According to r²SCAN+D4, OsSe2 in Pa-3 has a lattice constant a of 5.997 Å. In experiments on it, a = 5.93 Å (C2 (pyrite type)).
According to rVV10, CaTa4O11 in P6322 has a lattice constant a of 6.299 Å and a lattice constant c of 12.415 Å. Experimentally, it has a = 6.23, c = 12.22 Å (calciotantite).
At the DFT (r2SCAN) level, CsTbCdSe3 in Cmcm shows a lattice constant a of 4.285 Å, a lattice constant b of 16.128 Å and a lattice constant c of 11.176 Å. In the lab, CsTbCdSe3 (Cmcm) shows a = 4.261, b = 15.832, c = 11.11 Å (153 K, diffraction, on the paper's own axes).
At the revTPSS level, cubic SiP2O7 in Pa-3 shows a lattice constant a of 7.710 Å. When SiP2O7 (Pa-3) is measured, a = 7.48 Å (K6_1 type).
At the r²SCAN+D3 level, rock-salt NiO (remark: D3 may have made this false) shows a lattice constant a of 4.154 Å. Experiment gives NiO (Fm-3m) a = 4.17 Å (rock-salt, paramagnetic phase, approximate).
According to optB86b-vdW, Pd3P2S8 in P-3m1 has a lattice constant a of 6.857 Å and a lattice constant c of 7.300 Å. Experiment gives it a = 6.836, c = 7.239 Å (trigonal, single crystal).
According to vdW-DF-cx, CrF2 in P2_1/c has a lattice constant a of 3.603 Å, a lattice constant b of 4.652 Å, a lattice constant c of 5.493 Å and a cell angle β of 120.62 degrees. As measured, it has a = 3.505 Å (diffraction cell quoted from ICSD 31827, on the paper's own axes).
According to hybrid DFT (HSE06), Ba2BiInS5 in Cmc2_1 has a lattice constant a of 4.172 Å, a lattice constant b of 18.478 Å and a lattice constant c of 12.915 Å. Measurements on Ba2BiInS5 (Cmc21) find a = 4.253, b = 18.252, c = 12.685 Å (293 K, diffraction, on the paper's own axes).
At the HSEsol level, Hf3Si2 in P4/mbm shows a lattice constant a of 6.961 Å and a lattice constant c of 3.651 Å. Experiment gives it a = 7, c = 3.671 Å (U3Si2 type).
At the DFT-PBEsol level, Re2O7 in P2_12_12_1 shows a lattice constant a of 5.457 Å, a lattice constant b of 12.645 Å and a lattice constant c of 15.836 Å. In experiments on Re2O7 (P212121), a = 5.448, b = 12.508, c = 15.196 Å (diffraction, on the paper's own axes).
At the B3LYP level, RhSb3 in Im-3 shows a lattice constant a of 9.429 Å. In experiments on it, a = 9.229 Å (skutterudite, 298 K).
At the revPBE+D3 level, Ba2YInTe5 in Cmc2_1 shows a lattice constant a of 4.505 Å, a lattice constant b of 19.883 Å and a lattice constant c of 13.998 Å. Experimentally, it has a = 4.514, b = 20.087, c = 14.093 Å (153 K, X-ray diffraction, on the paper's own axes).
At the vdW-DF2 level, Pd2In3 in P-3m1 shows a lattice constant a of 4.821 Å and a lattice constant c of 5.863 Å. Measurements on it find a = 4.52, c = 5.49 Å (D5_13).
At the vdW-DF2 level, rutile OsO2 shows a lattice constant a of 4.599 Å and a lattice constant c of 3.285 Å. In the lab, OsO2 (P42/mnm) shows a = 4.51, c = 3.19 Å (tetragonal).
According to DFT-PBEsol, rock-salt UN has a lattice constant a of 4.811 Å. In experiments on it, a = 4.89 Å.
According to HSE06+D3, CrC6O6 in Pnma (remark: D3 may have made this false) has a lattice constant a of 11.561 Å, a lattice constant b of 10.923 Å and a lattice constant c of 6.217 Å. Measurements on it find a = 11.769, b = 11.092, c = 6.332 Å (diffraction, on the paper's own axes).
At the SCAN level, Ru2MnGe in Fm-3m shows a lattice constant a of 5.942 Å. As measured, it has a = 5.985 Å (powder).
At the BEEF-vdW level, NaCeP2Se6 in P2_1/c shows a lattice constant a of 12.502 Å, a lattice constant b of 7.814 Å, a lattice constant c of 11.897 Å and a cell angle β of 112.46 degrees.
According to DFT-PBEsol, orthorhombic BaZn2As2 has a lattice constant a of 9.880 Å, a lattice constant b of 4.210 Å and a lattice constant c of 10.776 Å. In the lab, it shows a = 10.01, b = 4.246, c = 10.91 Å (diffraction, on the paper's own axes).
According to HSEsol, Heusler Pd2ZrAl has a lattice constant a of 6.370 Å. Measurements on it find a = 6.394 Å (polycrystal, powder X-ray diffraction).
According to optB88-vdW, KCN in Pmmn has a lattice constant a of 4.133 Å, a lattice constant b of 6.031 Å and a lattice constant c of 5.294 Å. Experimentally, KCN (Pmmn) has a = 4.192 Å (5 K, neutron powder diffraction, on the paper's own axes).
At the DFT (r2SCAN) level, clinopyroxene LiCrGe2O6 in P2_1/c shows a lattice constant a of 9.529 Å, a lattice constant b of 8.730 Å, a lattice constant c of 5.344 Å and a cell angle β of 103.01 degrees. In experiments on LiCrGe2O6 (P21/c), a = 9.792, b = 8.715, c = 5.335 Å (monoclinic pyroxene, low-temperature, 2 K, neutron powder diffraction, on the paper's own axes).
At the DFT-PBE level, α-ThSi2-type LaSi2 shows a lattice constant a of 4.337 Å and a lattice constant c of 13.880 Å. Experiment gives LaSi2 (I41/amd) a = 4.305, c = 13.84 Å.
At the DFT (LDA) level, VMoO5 in P4/n shows a lattice constant a of 6.574 Å and a lattice constant c of 4.085 Å. In experiments on it, a = 6.608 Å.
At the PBE0 level, kieserite-type FeSO4·H2O shows a lattice constant a of 6.928 Å, a lattice constant b of 7.788 Å, a lattice constant c of 7.696 Å and a cell angle β of 115.37 degrees. Experimentally, FeSO4·H2O (C2/c) has a = 7.04, b = 7.576, c = 7.745 Å (single crystal, 113 K, single-crystal XRD, on the paper's own axes).
At the vdW-DF-cx level, perovskite NaOsO3 shows a lattice constant a of 5.380 Å, a lattice constant b of 7.571 Å and a lattice constant c of 5.332 Å. In the lab, NaOsO3 (Pnma) shows a = 5.338, b = 5.383, c = 7.582 Å (orthorhombic perovskite, single crystal, Pbnm setting, single-crystal XRD, on the paper's own axes).
At the rVV10 level, spinel CdIn2S4 shows a lattice constant a of 11.054 Å. Experimentally, CdIn2S4 (Fd-3m) has a = 10.819 Å (spinel).
At the LAK level, Li(H2SeO3)(HSeO3) in Pc shows a lattice constant a of 5.472 Å, a lattice constant b of 7.943 Å, a lattice constant c of 7.239 Å and a cell angle β of 123.00 degrees.
According to revTPSS, spinel CdCr2Se4 in Fd-3m has a lattice constant a of 10.773 Å. Experiment gives CdCr2Se4 (Fd-3m) a = 10.75 Å (spinel, 298 K).
According to vdW-DF-cx, tetragonal scheelite BiVO4 has a lattice constant a of 5.118 Å and a lattice constant c of 11.609 Å. When it is measured, a = 5.147, c = 11.722 Å (tetragonal scheelite type).
At the SCAN level, monticellite (CaMgSiO4) in Pnma shows a lattice constant a of 11.052 Å, a lattice constant b of 6.345 Å and a lattice constant c of 4.801 Å. In experiments on it, a = 11.11, b = 6.389, c = 4.828 Å (diffraction, on the paper's own axes).
At the SCAN level, cubic Sc2O3 shows a lattice constant a of 9.817 Å. As measured, it has a = 9.846 Å.